DFT results

compound	space group	system	functional	result	measured
Rb3Nb2AsSe11	Cc, monoclinic	on the r2SCAN+rVV10 structure	TASK	calculated band gap 1.77 eV	-
antifluorite sodium telluride	-	on the r2SCAN+rVV10 structure	r2SCAN+rVV10 with independent particles and HSE06's gap, where absorption reaches 1 per μm	calculated optical gap 2.95 eV	-
YbVO4 (ytterbium orthovanadate)	I4_1/amd, tetragonal	-	DFT-r2SCAN	formation energy -3.08 eV/atom	-
ThCr2Si2-type BaPd2As2	I4/mmm, tetragonal	-	r2SCAN+D3	formation energy -0.84 eV/atom	-
orthorhombic bismuth sulfide	-	-	revPBE+D3	elastic constant C33 78.1 GPa; elastic constant C44 39.0 GPa; elastic constant C66 17.9 GPa	-
vacancy-ordered double perovskite rubidium hexabromostannate	-	-	DFT-HSE06	volume 36.5 Å³/atom	-
rock-salt europium monoxide	-	-	BLYP	isotropic shear modulus 58.0 GPa; isotropic Young's modulus 143 GPa; isotropic Poisson's ratio 0.229; elastic constant C11 172 GPa; elastic constant C12 45.8 GPa; elastic constant C13 45.8 GPa	C11 192 GPa (single crystal, 78 K, ultrasonic velocities), C12 42 GPa (ultrasonic velocity)
alpha-Ta5Si3	I4/mcm	-	vdW-DF2	formation energy -0.35 eV/atom	formation enthalpy -74.7 kcal/mol (298 K)